Simulation summary

Crystal & Symmetry & Case & expt. & Functional & Remark & Result \\
\hline
calcium nickel nitride (CaNiN) & P42/mmc, No. 131 & - & - & HSE12s & without LO-TO splitting & maximum zone-center phonon frequency (no LO-TO splitting) 859 cm^-1 \\
B2 ZnSc & Pm-3m, No. 221 & - & volume = 18.80 Å³/atom (diffraction) & r2SCAN meta-GGA & - & volume per atom 18.5 Å3/atom \\
AgAsN2 & I-42d, No. 122 & - & - & GGA-PBEsol & doubtful: the gap is so narrow that the bands may be inverted & electron effective mass 0.15 m0 \\
ordered Mg0.5Cd0.5SiAs2 & I-4, No. 82 & - & - & PET-MAD-S 1.6+D3(BJ) (machine-learned potential) & without LO-TO splitting & maximum zone-center phonon frequency (no LO-TO splitting) 392 cm^-1 \\
Zn2MgS2Se & I-4m2, No. 119 & - & - & GGA-PBEsol & - & electron effective mass 0.17 m0 \\
CuGeSb & P213, No. 198 & - & - & GGA-PBEsol & - & volume per atom 19.0 Å3/atom \\
K4SeSO6 & P3m1, No. 156 & - & - & GGA-PBEsol & - & bulk modulus K 29 GPa \\
VBi2SbO8 & I-4, No. 82 & - & - & GGA-PBEsol & doubtful: the cell and its end members may not have kept one structure & mixing energy relative to BiVO4 and BiSbO4 in the I41/a structure 15.2 meV/atom \\
Ni2YMg2 & I4/mmm, No. 139 & - & - & r2SCAN meta-GGA & - & volume per atom 18.2 Å3/atom \\
AlNiSr2 & R3m, No. 160 & - & - & r2SCAN meta-GGA & - & mass density 3.326 g/cc; ⟨d_NN⟩ 2.862 Å; lattice parameter a 4.233 Å; lattice parameter c 25.18 Å; ⟨d_NN⟩ (Ni site, 3-fold coordination) 2.444 Å \\
Ir2RhPt & I-4m2 & - & - & GGA-PBEsol & - & density of states N(E) averaged over approximately E_F ± 0.2 eV 1.052 states/eV per atom; average v_F 4.736 10⁵ m/s; shear modulus (VRH average) 190.6 GPa; aggregate Young's modulus Y (VRH) 482.2 GPa; elastic stiffness c11 538.3 GPa; elastic stiffness c12 244.5 GPa \\
SeOF2 & P1 & - & - & HSE06+D3(BJ) & - & calculated energy band gap 5.79 eV \\
4H-stannic sulfide & - & +3.38% shear strain between [1-100] and [0001] & SnS2 (P-3m1): electron mobility = 18 cm²/(V s) (Hall mobility, n-type) & PBEsol on HSE06 bands + SOC & - & orientation-averaged electron mobility at 300 K 87.51 cm²/(V s) \\
GaInScN3 & P3m1, No. 156 & - & - & GGA-PBEsol & - & hole effective mass (harmonic mean over directions) 0.649 m0; shear modulus (VRH average) 104.8 GPa; aggregate Young's modulus Y (VRH) 268.4 GPa; elastic stiffness c11 374.3 GPa; elastic stiffness c12 140.5 GPa \\
B3P2Sb & Imm2, No. 44 & at 6 GPa & - & PET-OMat-S (machine-learned potential) & - & volume per atom 13.1 Å3/atom \\
MgTe & F-43m & - & band gap = 3.4 eV (zincblende, direct, low temperature) & HSE12 & - & calculated energy band gap 3.52 eV \\